{"compound": "cubic SrCa₃O₄", "space_group": "Pm-3m, #221", "method": "a hybrid's calculation of manganese's light (HSE06 ΔSCF on r2SCAN+U's structure, scaled to measurement)", "Eem(Mn²⁺) [eV]": 2.112}
{"compound": "monoclinic Ag₁₆Cd₈ZrSi₇S₃₂", "space_group": "Cm, #8", "method": "r2SCANh", "computed band gap Eg [eV]": 2.23}
{"compound": "LaZrPt", "space_group": "P4/nmm", "system": "(001) surface", "method": "r2SCAN meta-GGA", "adsorption energy of intact H₂S (r²SCAN) [eV]": -0.60}
{"compound": "hexagonal Y₄TlInSe₂ (10-10)", "space_group": "P-6m2, #187", "method": "RPBE", "DFT (RPBE) adsorption energy for N* [eV]": -1.01}
{"compound": "orthorhombic TlNbB₂O₆", "space_group": "Pna2₁, #33", "method": "r2SCAN meta-GGA", "crystallographic density Dx [g/cc]": 5.03, "energy relative to competing phases [meV atom⁻¹]": -4, "cohesive energy (E_coh) [eV atom⁻¹]": 6.27}
{"compound": "Re2Fe7", "space_group": "P-3m1", "method": "r2SCAN meta-GGA", "maximum local magnetic moment [μB]": 2.77, "saturation magnetisation μ_0M_s [T]": 1.74, "absolute DOS spin polarization at EF [%]": 27, "energy change from FM to the most stable non-FM ordering [meV per magnetic atom]": 25}
{"compound": "cubic LiWRu₂ (221)", "space_group": "Fm-3m, #225", "method": "r2SCAN meta-GGA", "surface energy [J/m^2]": 2.67}
{"compound": "In3GaO6", "space_group": "R-3", "system": "neutral O vacancy, O-rich", "method": "r2SCAN meta-GGA", "defect formation energy [eV]": 4.38}
{"compound": "cubic Gd₃Sc₅O₁₂", "space_group": "Ia-3d, #230", "method": "r2SCAN meta-GGA", "remark": "the magnetic order is undecided", "total magnetic moment per atom [μ_B/atom]": 0.00}
{"compound": "Ruddlesden–Popper NaPrTiO₄", "method": "r2SCAN meta-GGA", "crystallographic density Dx [g/cc]": 5.03, "energy relative to competing phases [meV atom⁻¹]": -4}
{"compound": "monoclinic Pd₁₃Al₂", "space_group": "C2/m, #12", "method": "r2SCAN meta-GGA", "crystallographic density Dx [g/cc]": 10.82, "energy relative to competing phases [meV atom⁻¹]": 19, "cohesive energy (E_coh) [eV atom⁻¹]": 4.38, "N(EF) [per eV per atom]": 1.08}
{"compound": "CrB-type HfAl", "space_group": "Cmcm", "system": "(112) surface", "method": "DFT (PBEsol)", "WF [eV]": 4.06}
{"compound": "LiNbO3-type magnesium metastannate", "method": "HSE06 hybrid DFT", "Nv*K* (electrons, HSE06)": 1, "smallest principal electron effective mass (HSE06) [m0]": 0.32, "HSE06 electron effective mass along the heaviest direction [m0]": 0.33, "assured HSE06 conduction-band complexity factor": 1, "assured m*_DOS,e (HSE06) [m0]": 0.32, "HSE06 minimum same-k energy spacing from the lowest conduction band to the next near the conduction band minimum (up to 5 eV) [eV]": 4.05}
{"compound": "Nb4NiB", "space_group": "P4/mcc", "method": "r2SCAN meta-GGA", "crystallographic density Dx [g/cc]": 8.34, "energy relative to competing phases [meV atom⁻¹]": 55, "cohesive energy (E_coh) [eV atom⁻¹]": 6.40, "N(EF) [per eV per atom]": 0.53}
{"compound": "orthorhombic TaV₂C", "space_group": "Cmcm, #63", "system": "Se in dilute solid solution", "method": "r2SCAN meta-GGA", "C-site substitutional solution enthalpy of Se [eV]": -0.14, "heat of solution of selenium on the carbon sublattice at the solubility limit [eV]": 1.91, "misfit volume of substitutional selenium on the carbon sublattice [Å³]": 12.1}
{"compound": "rhombohedral Y₃N₂", "space_group": "R-3m, #166", "method": "optB86b-vdW", "computed band gap Eg [eV]": 0.00}